WC predicts that a free-standing 2D crystal of PbO has a hole effective mass (harmonic mean over directions) of 1.603 m_e. LDA predicts that Ba2TiSnO6 (P4/mmm) (ε_biax = -2% in the (110) plane) has an average in-plane normal stress (+ tensile, − compressive) of -8.078 GPa. WC gives K2S3 (Cmc2_1) (ε_biax = -3% in the (001) plane) a theoretical band-gap energy of 1.10 eV. PBEsol predicts that a free-standing 2D crystal of GeBiInTe4 (ε_xx = +2.4%, other strain components zero, x ∥ shortest lattice vector) has a theoretical band-gap energy of 0.00 eV. PET-OMat-S (machine-learned potential) predicts that wurtzite InP (P6_3mc) has a cell volume per atom of 26.4 Å^3/atom. As measured, InP (F-43m) has a volume of 25.41 Å³/atom (diffraction). r2SCAN predicts that Ti2AlN3 (P-3m1) (at 8 GPa) has a cell length a of 2.923 Å, a length of lattice vector c of 7.221 Å, a ρ of 5.120 g/cm^3, a mean NN distance of 2.038 Å and an average Ti-site bond length (6 nearest neighbors) of 2.100 Å. PBE predicts that ZrSiO4 (I-4m2) has a lowest optical-branch frequency at the BZ center (negative for an imaginary mode) of 103.7 cm⁻¹ and a mean clamped-ion dielectric constant of 4.103. Measurements on ZrSiO4 (phase not stated) find an electronic permittivity of 3.8 (refractive index squared). PBE gives K2CuAs (Cmcm) (-0.75% biaxial strain in the (001) plane) a cell length a of 10.08 Å, a unit-cell parameter b of 7.565 Å, a length of lattice vector c of 6.000 Å, a ρ of 3.147 g/cm^3, a mean NN distance of 2.877 Å and a minimum first-shell distance around Cu of 2.355 Å. PBEsol predicts that Ti2SiO (Cmmm) has a theoretical band-gap energy of 0.00 eV. PBE gives a sheet of InSbS3 an E_vac − E_CBM of 4.58 eV. PBE gives GaAlO3 (Cm) (+1.5% biaxial strain in the (100) plane) a m_e* of 0.31 m_e. LDA predicts that rock-salt GeS has a VRH shear modulus G of 58.19 GPa, a Hill-averaged Young's modulus of 138.9 GPa, a stiffness matrix element C11 of 210.4 GPa, a stiffness matrix element C12 of 8.21 GPa and a stiffness matrix element C44 of 39.51 GPa. PBEsol predicts that NbMoRuCo (Pmmm) (+1.2% biaxial strain in the (001) plane) (remark: doubtful) has a ΔE vs. the undeformed cell of 3.209 meV per atom. LDA predicts that TaPt2Si3 (Pmc2_1) has a formation energy from the elements of -0.68 eV per atom. PET-MAD-S 1.6 (machine-learned potential) predicts that YCd2 (P6/mmm) (+3% biaxial strain in the (11-20) plane) has a ΔE vs. the undeformed cell of 13.05 meV per atom and an average in-plane normal stress (+ tensile, − compressive) of 2.708 GPa. SevenNet-l3i5 (machine-learned potential) predicts that Cd3CTe (Pmmm) has a lowest optical-branch frequency at the BZ center (negative for an imaginary mode) of -35.16 cm⁻¹.